Simulation summary

| Formula | Symmetry | Case | Functional | Computed energy band gap [eV] | experimental value |
|---|---|---|---|---|---|
| Al4CuRh | I422, No. 97 | -1% [001] uniaxial strain | BLYP | 0.0 | - |
| Mg4O6SnZn | P2/m, No. 10 | - | HSE06@PBE | 1.5 | - |
| cuprite dicopper oxide | - | - | GW (G₀W₀@LDA) | 1.4 | band gap 2.06 eV (cuprite) |
| Sc2Se2Te | - | 2D sheet | LDA | 0.8 | - |
| molybdenum mononitride | P6_3/mmc, No. 194 | +1.6% [0001] uniaxial strain | LDA | 0.0 | unstrained MoN (hexagonal, ordered, P63mc): band gap 0 eV (a metal, no gap) |
| Al2O6SrTi | P4/mmm, No. 123 | cell parameters taken from SrFe2TiO6 | LAK | 0.5 | - |
| WReSSe3 | P3m1 | - | LDA | 0.0 | - |
| LaAg2 | P6/mmm | on the lattice of LaCu2 | WC | 0.0 | - |
| AsGaInP | Pmm2, No. 25 | - | HSE06 | 1.2 | - |
| gamma-C2S | Pnma, No. 62 | - | r²SCAN | 4.8 | - |
| lanthanum scandium oxide | P3m1, No. 156 | cell parameters taken from LaLuO3 | SCAN | 3.9 | unstrained LaScO3 (Pnma): band gap 6.0 eV (onset of optical conductivity) |
| CrN4NbW2 | P3m1, No. 156 | under biaxial strain of +2% in the (0001) plane, other dimensions fixed | PBEsol | 0.0 | - |
| Co2NiPt | P4mm, No. 99 | - | r²SCAN | 0.0 | - |
| CdCu2O4Sn | P-3m1, No. 164 | under 2 GPa | MS2 | 0.0 | - |
| CdZn3Se4 | P3m1 | - | r2SCAN+D3(BJ) | 1.5 | CdZn3Se4 (alloy, F-43m): band gap 2.46 eV (film, 15 K, photoluminescence) |
| GeO8Sn3 | P2/m, No. 10 | - | PBE | 0.6 | - |
| CrNaP2S7 | C2, No. 5 | -1.2% isotropic strain within the (001) plane | PBE0 | 3.6 | - |
| boron nitride | P6_3/mmc, No. 194 | under biaxial strain of +3.6% in the (0001) plane, other dimensions fixed | GW (G₀W₀@PBEsol) | 4.8 | unstrained BN (hexagonal, P63/mmc): band gap 6.0 eV (direct) |
| SSeSn2 | R-3m, No. 166 | -3% isotropic strain within the (10-10) plane | HSE06 | 0.0 | - |
| NaLiCl2 | P4/mmm | -4.5% biaxial strain in the (001) plane | WC | 5.7 | - |
| AsCdClZn | P-6m2, No. 187 | - | HSEsol | 0.0 | - |
| Cl8HfZr | P2, No. 3 | -0.75% isotropic strain within the (001) plane | HSE06@PBE | 5.2 | - |
| Cl8SbTa | Cmmm, No. 65 | under 2 GPa | RPBE | 1.0 | - |
| AsMg6Sb3 | R-3m, No. 166 | - | HSE06@PBE | 0.7 | - |
| ZrSSe | P3m1 | - | PBE+D3(BJ) | 0.4 | ZrSSe (P-3m1): band gap 1.46 eV (single crystal, n-type, approximate) |
| Ba2O6PbZr | P4/mmm, No. 123 | - | HSE06 | 2.4 | - |
| BST 50/50 | P4/mmm, No. 123 | ordered, space group P4/mmm, 33% unlike pairs | PBE0 | 3.9 | BaSrTi2O6 (alloy, Pm-3m): band gap 3.46 eV (film, optical absorption edge) |
| AlGaLa2Se6 | P4/mmm, No. 123 | - | LDA | 0.0 | - |
| lanthanum copper oxysulfide | P4/nmm, No. 129 | - | HSE06 | 2.8 | band gap 3.1 eV |
| Al2AsSb | Pmn21 | on the lattice of Ga2AsSb | r²SCAN | 1.1 | - |
| AlGa2InO6 | P-3m1, No. 164 | -1% isotropic strain within the (0001) plane | GLLB-SC | 4.4 | - |
| F8SnTi | - | 2D sheet, +1% in-plane biaxial strain | HSEsol | 6.0 | - |